[HISS] orthorhombic Cd3MgSe2S2 [Cmm2]: calculated band gap = 2.63 eV
[optB88-vdW] trigonal ZrHfSe2Te2 [P-3m1], +0.5% biaxial strain in the (0001) plane: density of states within about 0.2 eV of the Fermi level = 0.268 states/eV per atom, energy relative to the unstrained cell = 0.461 meV/atom, mean in-plane stress, positive in tension = 0.551 GPa
[revTPSS] tetragonal Mg3SrS4 [P4/mmm] (remark: doubtful: it includes the strain energy of another functional's geometry): formation energy = -1.61 eV per atom
[rVV10] tetragonal Bi3S3O2 [I4/mmm]: volume = 21.6 Å³ per atom; vs experimental value: volume = 20.31 Å³/atom (diffraction)
[PBEsol+SOC] monoclinic TaGdO4 [P2/c], -2% biaxial strain in the (001) plane: largest spin moment on one atom = 6.740 μB, largest orbital moment on one atom, in size = 0.014 μB
[MACE-MPA-0+D3(BJ) (machine-learned potential)] cinnabar (HgS) [P3221], -4.5% biaxial strain in the (10-10) plane, other dimensions held: energy relative to the unstrained cell = 25.78 meV/atom, mean in-plane stress, positive in tension = -4.435 GPa
[LDA] hexagonal LaKO2 [P63/mmc]: volume = 17.6 Å³ per atom; vs experimental value: LaKO2 (R-3m): volume = 18.49 Å³/atom (diffraction)
[r2SCAN+D3(BJ)+SOC] rhombohedral In4HgSb4S [R3m]: volume = 32.9 Å³ per atom
[mBEEF] Mg7BeSe8 [P3m1]: electron effective mass = 0.25 electron masses
[SCAN+rVV10] rhombohedral Zr4CN3 [R-3m], +3% shear strain between [0001] and [1-100]: density of states within about 0.2 eV of the Fermi level = 0.290 states/eV per atom
[r²SCAN] triclinic Sn2PbZnP3Sb [P1], +0.5% biaxial strain in the (100) plane: lowest optical phonon at the zone centre (negative if imaginary) = 55.95 cm⁻¹
[MACE-MPA-0 (machine-learned potential)] orthorhombic Ba2SiS4 [Ama2]: volume = 29.5 Å³ per atom
[r²SCAN] monoclinic PbZnCu2O4 [C2/m]: density = 7.224 g/cm³, mean distance to the nearest neighbour = 1.893 Å, lattice constant a = 11.71 Å, lattice constant b = 3.311 Å, lattice constant c = 5.556 Å, β of the conventional cell = 98.45 °
[optB88-vdW] rhombohedral AuSiAs [R3m], -1.5% uniaxial strain along [11-20]: calculated band gap = 0.73 eV
[HSE06] TaNbMo2 [C2/m]: calculated band gap = 0.00 eV
[MN12-SX] tetragonal Ga2Ca3O6 [I4/mmm], at 6 GPa: calculated smallest direct gap = 4.452 eV
[SevenNet-l3i5+D3(BJ) (machine-learned potential)] tetragonal TlK2PO4 [I-42m]: formation energy = -2.00 eV per atom
[GAM] tetragonal Sc2MgSe4 [I-42m], on the lattice of MgAl2Se4 (remark: without LO-TO splitting): highest zone-center phonon = 329 cm⁻¹
[mBEEF] cubic AlCuNiHf [F-43m]: density of states within about 0.2 eV of the Fermi level = 0.412 states/eV per atom, mean Fermi velocity = 4.441 10⁵ m/s
[LDA] trigonal Ga3NPSb [P3m1] (remark: doubtful: it includes the strain energy of another functional's geometry): formation energy = -0.06 eV per atom
[HSE06] monoclinic ReBa2H7 [Cm]: lowest optical phonon at the zone centre (negative if imaginary) = 32.29 cm⁻¹
[PBEsol] orthorhombic Al2Ru [Fddd], at 3 GPa (remark: doubtful: the gap is so narrow that the bands may be crossed or inverted): calculated band gap = 0.08 eV; vs experimental value: Al2Ru (Fddd) at ambient pressure: band gap = 0.3 eV (polycrystal, 95% dense, Arrhenius fit of resistivity above 500 K)
[HISS] trigonal Gd3As2Bi [P-3m1]: density of states within about 0.2 eV of the Fermi level = 0.105 states/eV per atom, spin polarisation near the Fermi level = 33.22 %, largest spin moment on one atom = 7.065 μB
[PET-OMat-S (machine-learned potential)] hexagonal NbTiSiC [P-6m2]: bulk modulus = 181 GPa
[vdW-DF-cx] tetragonal Ga2Re2YC [P4/mmm]: volume = 15.7 Å³ per atom
[SG4] monoclinic InNaMg2Se4 [Cm], on the lattice of Mg2AgInSe4: calculated band gap = 1.10 eV
[r2SCAN+D3(BJ)] RbKLi2Se2 [P4mm], -1.5% biaxial strain in the (110) plane: volume = 24.2 Å³ per atom
[MACE-MPA-0 (machine-learned potential)] Cu3Au-type CdPt3: lowest optical phonon at the zone centre (negative if imaginary) = 91.41 cm⁻¹
[revTPSS] tetragonal LuSi2NbO8 [I-4m2] (remark: doubtful: it includes the strain energy of another functional's geometry): formation energy = -2.95 eV per atom
[r²SCAN] ScSbO4 [Cmmm], +0.8% uniaxial strain along [010]: lattice constant a = 6.614 Å, lattice constant b = 6.942 Å, lattice constant c = 3.132 Å, density = 5.328 g/cm³, mean distance to the nearest neighbour = 1.997 Å, shortest distance from Sb to its first shell of neighbours = 1.950 Å
[r²SCAN] orthorhombic ZnAg2CdBa [F222] (remark: without LO-TO splitting): highest zone-center phonon = 139 cm⁻¹
[r2SCAN0] monoclinic Ag5YBa2S6 [C2/m]: calculated smallest direct gap = 3.196 eV